Computed values

P63mc BeO(10-10) on Fd-3m Ge(111), fit 2 by r2SCAN+rVV10 → work of separation 0.542 J/m², shortest distance across 2.18 Å, interface dipole -0.859 eV
keatite (silica) (space group P43212, No. 96) by PBEsol → volume 14.4 Å³/atom [experiment: volume = 13.34 Å³/atom (diffraction)]
Fe(110)/AlSb(110) by r2SCAN+rVV10 (remark: this method failed a lab check: work of separation) → work of separation 2.27 J/m²
Ba3ThN2Br (space group R3m) by r2SCAN+rVV10 → shear modulus 11 GPa, Young's modulus 32 GPa
Al(111)/Sr2NI(10-14) by r2SCAN+rVV10 → shortest distance across 1.87 Å, interface dipole 2.01 eV
Fm-3m BaF2(111) on P63/mmc MoS2(0001) by r2SCAN+rVV10 with HSE06 band edges → valence offset (film less substrate) -3.43 eV, conduction offset (film less substrate) 3.96 eV
hexagonal TaW3C4 (space group P-6m2, No. 187) by r2SCAN → formation energy -0.19 eV/atom
orthorhombic PbHfO4 (space group P21212, No. 18) by r2SCAN → shear modulus 56 GPa, Young's modulus 147 GPa